Computed values

TiCu4Al in F-43m, No. 216; PET-MAD-S 1.6 (machine-learned potential); bulk modulus 146 GPa
CaIn4BiSb in Cm, No. 8; PBEsol; energy of formation -0.22 eV per atom
Ga2TaAsO8 in Cmmm; r2SCAN; lattice constant a 6.301 Å; lattice constant b 6.522 Å; lattice constant c 5.947 Å; density 7.111 g/cm³; mean distance to the nearest neighbour 1.888 Å
ZnAgAsO4 in Cmcm; HSE06; calculated smallest direct gap 3.257 eV
Ag2InSnSb2 in R3m, No. 160, -2.25% axial strain in the [0001] direction; HSEsol; density of states within about 0.2 eV of the Fermi level 0.276 states/eV per atom; energy relative to the unstrained cell 1.358 meV/atom; uniaxial stress, positive in tension -0.760 GPa
InP in P-6m2; TPSS; volume 21.7 Å³ per atom [experimental value: InP (F-43m): volume = 25.03 Å³/atom (diffraction)]
LaCuTe in P-6m2, No. 187; r2SCAN; resistivity times mean free path, ρλ (along c) 81.46 10⁻¹⁶ Ω m²
In4AlN4Sb in R3m, No. 160; PET-OMat-S (machine-learned potential); shear modulus (Hill average) 31.99 GPa; Young's modulus (Hill average) 85.42 GPa; elastic constant C11 133.2 GPa; elastic constant C12 61.86 GPa; elastic constant C13 60.53 GPa; elastic constant C33 145.6 GPa
NaHS in I4/m, No. 87, (001) plane strained biaxially by -2.4%; SevenNet-0 (machine-learned potential); energy relative to the unstrained cell 3.539 meV/atom; mean in-plane stress, positive in tension -1.345 GPa
HgGaTeI in P3m1, No. 156; rVV10; calculated band gap 0.39 eV
In3GaPSb3 in R3m, at 1 GPa; r2SCAN+D4; density of states within about 0.2 eV of the Fermi level 0.029 states/eV per atom
YFeSi in P4/nmm, No. 129; vdW-DF-cx; density of states within about 0.2 eV of the Fermi level 0.938 states/eV per atom